{"compound": "4Hb-TaS2", "space_group": "P63/mmc", "method": "r2SCAN+D3(BJ)", "density of states N(E) averaged over approximately EF ± 0.4 eV [states/eV per atom]": 0.524}
{"compound": "NbWS2Se2", "space_group": "Cm", "system": "neutral Cu interstitial, 24-atom cell", "method": "DFT (LDA)", "density of states N(E) averaged over approximately EF ± 0.4 eV [states/eV per atom]": 0.380}
{"compound": "Ta2Se", "space_group": "P4/nmm", "system": "Zn substituting for Ta (14-fold site), sublattice concentration 1/16", "method": "rVV10", "density of states N(E) averaged over approximately EF ± 0.4 eV [states/eV per atom]": 0.591}
{"compound": "UCu2Si2", "space_group": "I4/mmm", "method": "DFT-HSE06", "density of states N(E) averaged over approximately EF ± 0.4 eV [states/eV per atom]": 0.320, "spin polarization near the Fermi level [%]": 47.54, "largest atomic spin magnetic moment [μB]": 2.478, "measured": "ordered moment = 2 μB (for U, neutron powder diffraction)"}
{"compound": "HfZr5C4N2", "space_group": "C2/m", "method": "DFT-r2SCAN", "density of states N(E) averaged over approximately EF ± 0.4 eV [states/eV per atom]": 0.175, "excess enthalpy over a mechanical mixture of P-3m1 Zr3C2N and P-3m1 Hf3C2N [meV/atom]": -0.446}
{"compound": "Sc5Ti3N8", "space_group": "R-3m", "system": "In substituting for Sc (site 1 of 3), 20% In", "method": "DFT-HSE06", "density of states N(E) averaged over approximately EF ± 0.4 eV [states/eV per atom]": 0.192}
{"compound": "ZrPtPd2", "space_group": "P4/mmm", "method": "WC", "remark": "doubtful: the average over energy may be far from the value at the Fermi level itself, and can even change the other way", "density of states N(E) averaged over approximately EF ± 0.4 eV [states/eV per atom]": 0.489}
{"compound": "ThSi2-type YSi2", "space_group": "I41/amd", "system": "As substituting for Si, 1 in 20", "method": "DFT (LDA)", "density of states N(E) averaged over approximately EF ± 0.4 eV [states/eV per atom]": 0.432}
{"compound": "BaSrZn2Sn2", "space_group": "P-3m1", "method": "DFT (LDA)", "density of states N(E) averaged over approximately EF ± 0.4 eV [states/eV per atom]": 0.254}
{"compound": "HfSeTe", "space_group": "P1", "system": "neutral vacancy on the Hf sublattice (site 1 of 5), 30-atom supercell", "method": "r2SCAN+D3(BJ)", "density of states N(E) averaged over approximately EF ± 0.4 eV [states/eV per atom]": 0.277}
{"compound": "Mg5Al9", "space_group": "R-3m", "system": "neutral Mg interstitial, 56-atom supercell", "method": "DFT (LDA)", "density of states N(E) averaged over approximately EF ± 0.4 eV [states/eV per atom]": 0.388}
{"compound": "V10Ge7", "space_group": "P-31m", "system": "Sb substituting for Ge (12-fold site), sublattice concentration 1/14", "method": "MS0", "density of states N(E) averaged over approximately EF ± 0.4 eV [states/eV per atom]": 0.713}
{"compound": "Ba5Al6", "space_group": "P-6m2", "method": "HSE03", "density of states N(E) averaged over approximately EF ± 0.4 eV [states/eV per atom]": 0.602}
{"compound": "Pt5Se6Te4", "space_group": "P-1", "system": "P substituting for Se (site 2 of 3), sublattice concentration 1/12", "method": "rVV10", "density of states N(E) averaged over approximately EF ± 0.4 eV [states/eV per atom]": 0.339}
{"compound": "Ag5Zn2Ga4", "space_group": "P-1", "method": "DFT-HSE06", "density of states N(E) averaged over approximately EF ± 0.4 eV [states/eV per atom]": 0.232}
{"compound": "RuWO5", "space_group": "Pmma", "method": "DFT-HSE06", "remark": "doubtful: the average over energy may be far from the value at the Fermi level itself, and can even change the other way", "density of states N(E) averaged over approximately EF ± 0.4 eV [states/eV per atom]": 0.126}
{"compound": "ZrIrGa2", "space_group": "Cmcm", "system": "Sc substituting for Zr, sublattice concentration 1/8", "method": "r2SCAN+SOC", "density of states N(E) averaged over approximately EF ± 0.4 eV [states/eV per atom]": 0.444}
{"compound": "TaSiC2", "space_group": "P-4m2", "system": "neutral C-on-Si antisite, 32-atom supercell", "method": "DFT-r2SCAN", "density of states N(E) averaged over approximately EF ± 0.4 eV [states/eV per atom]": 0.252}
{"compound": "FeIrO4", "space_group": "I41md", "system": "neutral vacancy on the Ir sublattice, 24-atom supercell", "method": "DFT-PBEsol", "density of states N(E) averaged over approximately EF ± 0.4 eV [states/eV per atom]": 0.538, "spin polarization near the Fermi level [%]": 8.18, "total magnetization of the cell [μB]": 0.668, "largest atomic spin magnetic moment [μB]": 1.636}
{"compound": "TaMoC2", "space_group": "P-3m1", "method": "DFT-r2SCAN", "density of states N(E) averaged over approximately EF ± 0.4 eV [states/eV per atom]": 0.567}
{"compound": "Ca2AgIn5", "space_group": "I4/mmm", "system": "neutral interstitial H, 32-atom supercell", "method": "r2SCAN+D3(BJ)-ATM", "density of states N(E) averaged over approximately EF ± 0.4 eV [states/eV per atom]": 0.403}
{"compound": "Hf2Nb16C15", "space_group": "C2/m", "system": "pair arrangement: intermediate", "method": "DFT-PBEsol", "density of states N(E) averaged over approximately EF ± 0.4 eV [states/eV per atom]": 0.305, "pairwise interaction energy ΔE_int (positive = repulsive) [eV]": 0.032}
{"compound": "Ca5Ir3O12", "space_group": "P-62m", "system": "H substituting for O (5-fold site), sublattice concentration 1/24", "method": "DFT-PBEsol", "remark": "doubtful: the average over energy may be far from the value at the Fermi level itself, and can even change the other way", "density of states N(E) averaged over approximately EF ± 0.4 eV [states/eV per atom]": 0.483}
{"compound": "Ni6InSb", "space_group": "P-6m2", "method": "DFT (LDA)", "density of states N(E) averaged over approximately EF ± 0.4 eV [states/eV per atom]": 0.904}
{"compound": "Hf2Ta3Nb2C7", "space_group": "R-3m", "method": "DFT-HSE06", "density of states N(E) averaged over approximately EF ± 0.4 eV [states/eV per atom]": 0.230}
{"compound": "Sr2MgAu4Ge3", "space_group": "P-4m2", "method": "DFT-PBEsol", "density of states N(E) averaged over approximately EF ± 0.4 eV [states/eV per atom]": 0.407}
{"compound": "TiCuAl", "space_group": "Amm2", "method": "r2SCAN+rVV10", "density of states N(E) averaged over approximately EF ± 0.4 eV [states/eV per atom]": 0.513, "spin polarization near the Fermi level [%]": -3.25, "largest atomic spin magnetic moment [μB]": 1.194}
{"compound": "Pd5Sn", "space_group": "Cmmm", "system": "neutral vacancy on the Pd sublattice (site 3 of 3), 36-atom supercell", "method": "DFT-HSE06", "density of states N(E) averaged over approximately EF ± 0.4 eV [states/eV per atom]": 0.423}
{"compound": "BaPtPdIn2", "space_group": "P4/nmm", "method": "DFT-HSE06", "density of states N(E) averaged over approximately EF ± 0.4 eV [states/eV per atom]": 0.459}
{"compound": "MnNiZn6", "space_group": "P4/mmm", "system": "neutral vacancy on the Mn sublattice, 32-atom supercell", "method": "r2SCAN+rVV10", "density of states N(E) averaged over approximately EF ± 0.4 eV [states/eV per atom]": 0.326, "spin polarization near the Fermi level [%]": -11.51, "total magnetization of the cell [μB]": 9.947, "largest atomic spin magnetic moment [μB]": 3.657}
{"compound": "Si2Te3", "space_group": "P-31m", "method": "DFT (LDA)", "density of states N(E) averaged over approximately EF ± 0.4 eV [states/eV per atom]": 0.285}
{"compound": "MgMo2O5", "space_group": "Cmcm", "method": "DFT-PBEsol", "remark": "doubtful: the cell's symmetry or starting geometry may have kept it from a lower structure", "density of states N(E) averaged over approximately EF ± 0.4 eV [states/eV per atom]": 0.451}